Fe3Ge (Pm-3m, No. 221) by PBEsol → net magnetization 1.57 Bohr magnetons per atom [experimental value: saturation moment per atom 1.65 μB (cubic)]
InS, Ge substituting for In in a sheet, 5.56% Ge by HSE06 (remark: doubtful: the step to a band edge, which was taken from another method's bands, may not hold here) → IP 4.57 eV
InAlO3 (C2/m) by PW91 → electron effective mass 0.23 m_e
YAgSb2 (P4/nmm, No. 129), (100)-oriented surface, 8.6 Å film by PBEsol (remark: doubtful) → density of states N(E) averaged over approximately EF ± 0.2 eV 0.578 states/eV per atom
ScZnAlO4 (Imma, No. 74) by SevenNet-l3i5 (machine-learned potential) → incompressibility 164 GPa
Ti3Sn3N8 (P-6, No. 174) by PBE → lattice parameter a 8.640 angstrom, lattice constant c 3.376 angstrom
LiF by PBE → total (electronic + ionic) dielectric constant 11.1 [experimental value: static permittivity 9.01 (tabulated)]
GeSiO4 (C2, No. 5), (100)-oriented surface, 4.2 Å film by LAK → theoretical band gap Eg 4.94 eV